First-principles data

With r2SCAN meta-GGA, we obtain for tetragonal LiAg$_3$In$_4$Te$_8$ (space group No. 81) an average volume per atom of 33.9 Å³/atom. Calculations on orthorhombic Na$_2$N (space group No. 42) with rev-vdW-DF2 yield an average volume per atom of 23.8 Å³/atom. With r²SCAN+rVV10, we obtain for Bi4Te (space group Cm) (no spin) an average volume per atom of 35.0 Å³/atom. Calculations on rhombohedral Sc$_6$WO$_{12}$ (space group No. 148) with HSE06 hybrid DFT yield an average volume per atom of 11.3 Å³/atom. When Sc6WO12 (R-3) is measured, the volume is 11.64 Å³/atom (diffraction). With r2SCAN meta-GGA, we obtain for trigonal HgZn$_2$Al$_3$ (space group No. 164) an average volume per atom of 16.8 Å³/atom. With r²SCAN+rVV10, we obtain for monoclinic Pt$_2$Te$_{13}$ (space group No. 11) an average volume per atom of 32.0 Å³/atom. With SCAN, we obtain for Pb6ZrO8 (space group P21/c) an average volume per atom of 19.5 Å³/atom. With HSE06 hybrid DFT, we obtain for monoclinic GeB$_2$O$_5$ (space group No. 14) an average volume per atom of 9.2 Å³/atom. Calculations on trigonal ZnBe$_2$Se$_3$ (space group No. 156) with r2SCAN meta-GGA yield an average volume per atom of 19.0 Å³/atom. With r²SCAN+rVV10, we obtain for Sc2GeSe4 (space group R-3m) an average volume per atom of 23.7 Å³/atom. With r2SCAN meta-GGA, we obtain for antiperovskite Sc$_3$InN (space group No. 221) an average volume per atom of 17.7 Å³/atom. Experimentally, it has a volume of 17.60 Å³/atom (diffraction). Calculations on CdZnW2N4 (space group P-3m1) with r²SCAN+rVV10 yield an average volume per atom of 10.5 Å³/atom. With optB86b-vdW, we obtain for trigonal palladium ditelluride (space group No. 164) an average volume per atom of 24.6 Å³/atom. In the lab, it shows a volume of 23.90 Å³/atom (113 K, diffraction). Calculations on cubic Sc$_7$Se$_8$ (space group No. 225) with r2SCAN meta-GGA yield an average volume per atom of 21.4 Å³/atom. Calculations on monoclinic CsKPdC$_2$ (space group No. 12) with r2SCAN meta-GGA yield an average volume per atom of 26.6 Å³/atom. With r2SCAN meta-GGA, we obtain for rhombohedral HfTi$_2$Nb$_4$ (space group No. 166) an average volume per atom of 18.4 Å³/atom.